Computed values

| crystal | space group | system | experiment | functional | remark | result |
|---|---|---|---|---|---|---|
| Li2TaVSe6 | R3, No. 146 | - | - | DFT (PBE) | - | ΔH_f -0.71 eV atom⁻¹ |
| 4H-SiC | P63mc, No. 186 | P63mc before relaxation | SiC (3C, F-43m): smallest direct gap = 5.8 eV (X5v-X1c critical point transition, assigned with band calculation, reflectivity) | DFT (PBE) | - | calculated lowest direct bandgap 3.340 eV |
| Hf2Ru5N7 | C2/m, No. 12 | - | - | r2SCAN+SOC | doubtful: it includes the strain energy of another functional's geometry | ΔH_f -0.19 eV atom⁻¹ |
| InGaPSb | R3m, No. 160 | - | - | PET-OMat-S (machine-learned potential) | - | bulk modulus 50 GPa |
| PtO2 | - | sheet | - | PET-OMat-S (machine-learned potential) | - | average in-plane Young's modulus of the sheet 126.7 N/m |
| Ag2TaNbO6 | R-3, No. 148 | - | - | TPSS | - | calculated lowest direct bandgap 1.567 eV |
| AgHF2 | R-3m | - | - | RPBE | - | softest optical mode frequency at q = 0 (negative if unstable) 74.96 cm⁻¹ |
| HgZnTe2 | Pmn21, No. 31 | - | - | DFT (PBE) | - | calculated VBM–CBM gap 1.06 eV |
| K4ZnAs2 | C2221, No. 20 | - | - | DFT (PBEsol) | - | calculated VBM–CBM gap 0.87 eV |
| CsCl-type NiAl | - | - | volume = 11.96 Å³/atom (diffraction) | PET-OMat-S (machine-learned potential) | - | volume per atom 12.0 A^3/atom |
| SrCaRu2O6 | I-42m, No. 121 | - | - | SCAN | - | calculated VBM–CBM gap 0.00 eV |
| Ti3Co3Ge2Si | P-62m, No. 189 | - | - | DFT-LDA | doubtful: it includes the strain energy of another functional's geometry | ΔH_f -0.72 eV atom⁻¹ |
| Ag3CuCo2Sn2 | Amm2, No. 38 | uniaxially strained by +1.5% along [100] | - | DFT (PBEsol) | - | volume per atom 15.7 A^3/atom |
| Ga2Al2GeO8 | Cm, No. 8 | biaxially strained by +1.6% in the (001) plane | - | DFT (PBE) | - | lattice parameter along the a axis 12.35 Å; lattice constant b 3.043 Å; cell length c 9.356 Å; crystallographic density D_x 4.566 g/cc; mean nearest-neighbor separation 1.852 Å; shortest Al–neighbor distance in the first coordination shell 1.788 Å |
| Sc4YN5 | C2/m, No. 12 | - | - | DFT (PBE) | - | crystallographic density D_x 4.626 g/cc; mean nearest-neighbor separation 2.236 Å; lattice parameter along the a axis 10.78 Å; lattice constant b 3.250 Å; cell length c 7.974 Å; angle β between the conventional lattice vectors a and c 119.5 deg |
| Al2TeSe | R3m, No. 160 | - | - | DFT-LDA | doubtful | conduction-band effective mass 0.37 m_0 |